First-principles data

At the r²SCAN level, As substituting for Si in Cu2ZnSiSe4 [Pmn21] (1 in 4) shows a net spin moment of the cell of 0.945 μB and a largest spin moment on one atom of 0.103 μB.
At the r²SCAN level, RhAg7 [Fm-3m] shows a lattice constant a of 8.122 Å.
At the HISS level, Rb2TeO2F4 (110) [C2/m] (20.7 Å film) (remark: doubtful: it includes the strain energy of another functional's geometry) shows a surface energy of 0.2 J/m².
At the PBEsol level, a Hf-for-Yb substitution (9-fold site) in Ag3Yb5 [Fmmm] (1 in 20) (remark: doubtful) shows a density of states within about 0.4 eV of the Fermi level of 6.221 states/eV per atom.
At the HSE06 level, GaFrSSe (110) [P-1] (10.6 Å film) shows a mean distance to the nearest neighbour of 2.645 Å, a distance between the film's outermost nuclei of 8.834 Å and a shortest distance between two atoms of 2.225 Å.
According to PET-OMat-S (machine-learned potential), InAlCo12Fe10 [C2/m] has an energy of formation of -0.1 eV per atom.
According to HSEsol, Al3ZnCo2 (101) [P4/mmm] (10.9 Å film) (remark: doubtful) has a work function of 4.2 eV.
At the PET-MAD-S 1.6 (machine-learned potential) level, La2PdZn [P21/m] (remark: doubtful: it relaxed to a cell whose proportions differ from the given one's by over 8%; without LO-TO splitting) shows a top optical phonon of 141 cm⁻¹.
At the HSE06 level, PdSrSb (11-20) [P63/mmc] (6.7 Å film) shows a density of states within about 0.4 eV of the Fermi level of 0.651 states/eV per atom.
According to r²SCAN, MgYAlGe2 [P3m1] has an energy of formation of -0.6 eV per atom.
At the r²SCAN level, LaSe2 (001) [P21/c] (8.4 Å film) shows an electron affinity of 3.5 eV.
According to HSE06+D3(BJ), Hf2ZrSn2S10 [Cm] (remark: doubtful: it includes the strain energy of another functional's geometry) has an energy of formation of -1.3 eV per atom.
At the PET-OMAD-S (machine-learned potential) level, RhIrTa [P63/mmc] shows a shear modulus (Hill average) of 116.2 GPa, a Young's modulus (Hill average) of 308.1 GPa, an elastic constant C11 of 486.4 GPa, an elastic constant C12 of 257.9 GPa, an elastic constant C13 of 159.3 GPa and an elastic constant C33 of 532.1 GPa.
According to PBEsol, Al3CuRu2 [P4/nmm] has a density of states within about 0.4 eV of the Fermi level of 0.345 states/eV per atom.
According to r²SCAN, the (11-20) surface of RhAl3S6 [R-3] (9.0 Å film) has a surface energy of 0.7 J/m².
At the r²SCAN level, MgRa2F6 [I4/mmm] shows a mean electron mass of 0.42 electron masses.
At the HSEsol level, AgAuMg2 (110) [Fm-3m] (11.5 Å film) shows a density of states within about 0.2 eV of the Fermi level of 0.317 states/eV per atom.
At the r²SCAN level, the (010) surface of Zr3MoC2N2 [Cm] (4.8 Å film) shows a mean distance to the nearest neighbour of 2.080 Å, a distance between the film's outermost nuclei of 3.410 Å and a shortest distance between two atoms of 1.876 Å.
At the PBEsol level, a N-for-S substitution (site 2 of 3) in a sheet of ordered SnS1.2Se0.8 (1 in 12) (remark: doubtful: the cell isn't fully relaxed) shows a theoretical widest gap near the Fermi level of 0.833 eV and a theoretical gap between filled and empty levels of 0.000 eV.
According to optB88-vdW, Al2AuZr2 [C2/m] has a density of states within about 0.4 eV of the Fermi level of 0.649 states/eV per atom.
At the PBEsol level, neutral antisite W on the Ta sublattice (site 1 of 2) in Ta2WV2C5 [R3m] (40-atom cell) (remark: doubtful: the cells may differ in a second way, such as a distortion that only some of them made, so their differences needn't come from the stated change) shows a density of states within about 0.4 eV of the Fermi level of 0.458 states/eV per atom.
According to optB86b-vdW, NiIrGe2 (010) [Pmc21] (11.9 Å film) (remark: doubtful: it includes the strain energy of another functional's geometry) has a surface energy of 2.5 J/m².
Experiment gives bulk LiBr (Fm-3m) a band gap of 7.6 eV. According to HSE06, the (10-10) surface of wurtzite LiBr [P63mc] (10.7 Å film) has a theoretical smallest direct gap of 6.041 eV.
At the r2SCAN+rVV10 level, a Pb-for-Ag substitution (next to 6 Al and 3 Y) in AlAgY [P31m] (1 in 9) shows a substitution energy of 0.7 eV.